We ran PW91 on Cu2O [Pn-3m] (+2.25% shear strain between [001] and [110]) and found that its calculated direct gap E<sub>g</sub>,dir is 0.466 eV. Experimentally, unstrained Cu2O (cuprite, Pn-3m) has a band gap of 2.17 eV.

We ran DFT (PBE) on hexagonal CsBa<sub>2</sub>AsCl<sub>2</sub> [P-6m2] (uniaxial ε_[11-20] = +2.25%, ε<sub>⊥</sub> = 0) and found that its strain energy is 2.028 meV per atom and its uniaxial stress (tension positive) is 0.786 GPa.

When rhombohedral AgZn [R-3m] is calculated with vdW-DF-cx, the average volume per atom is 15.6 Å³ per atom. Experimentally, AgZn (Pm-3m) has a volume of 15.72 Å³/atom (diffraction).

When tetragonal Nb<sub>4</sub>N<sub>3</sub> ((100) in-plane biaxial strain of +1%) is calculated with PET-OMat-S (machine-learned potential), the strain energy is 4.494 meV per atom and the direction-averaged in-plane stress σ<sub>ip</sub> (positive for tension) is 5.710 GPa.

When tetragonal Ir<sub>2</sub>Pd [I4/mmm] (uniaxial ε_[001] = -4.5%, ε<sub>⊥</sub> = 0) is calculated with DFT (PBE), the electronic density of states near the Fermi level (within about 0.2 eV) is 1.189 states/eV per atom, the strain energy is 38.75 meV per atom and the uniaxial stress (tension positive) is -20.00 GPa.

When ε-titanium dihydride is calculated with r2SCAN meta-GGA, the E<sub>f</sub> is -0.55 eV/atom. When it is measured, the formation enthalpy is -144.3 kJ/mol (298.15 K).

We ran r2SCAN meta-GGA on a two-dimensional crystal of Mo<sub>2</sub>S<sub>3</sub>Se (+1.5% uniaxial strain along the shortest lattice vector) and found that its in-plane strain perpendicular to the loading direction is -0.386 %.

When Zr3TiGaAl3 [Pm] is calculated with PW91, the DOS at the Fermi level is 0.755 states/eV per atom.

When rhombohedral HfZr<sub>2</sub>WF<sub>12</sub> [R-3m] (uniaxial [1-100] strain of -0.75%) is calculated with DFT-LDA, the average volume per atom is 16.4 Å³ per atom.

We ran HSE06@PBE on PbAl2HfO6 [I-42m] (at 20 GPa) and found that its calculated band-gap energy is 3.16 eV.

We ran HSE06@PBE on trigonal ZrSSe [P-3m1] (same cell size and shape as SnSSe) and found that its calculated direct gap E<sub>g</sub>,dir is 2.177 eV.

When cubic SrTaSbO<sub>6</sub> [F-43m] is calculated with LDA+U (remark: doubtful), the hole conductivity effective mass (directional harmonic mean) is 1.380 m_e.

We ran DFT-LDA on tetragonal HgZn<sub>2</sub>PSb [P4mm] and found that its E<sub>f</sub> is 0.15 eV/atom.

We ran DFT (PBE) on tetragonal Hg<sub>2</sub>TeS [P4/mmm] (remark: doubtful) and found that its electronic density of states near the Fermi level (within about 0.2 eV) is 0.636 states/eV per atom and its Fermi-surface average of v<sub>F</sub> is 5.173 10⁵ m/s.

We ran DFT (PBEsol) on monoclinic Ge<sub>2</sub>CO<sub>6</sub> [C2] (under +4.5% shear between [010] and [100]) and found that its electron effective mass m* is 0.52 m_e.

We ran PET-OMAD-S (machine-learned potential) on monoclinic AgInPBr [P2/m] and found that its E<sub>f</sub> is -0.18 eV/atom.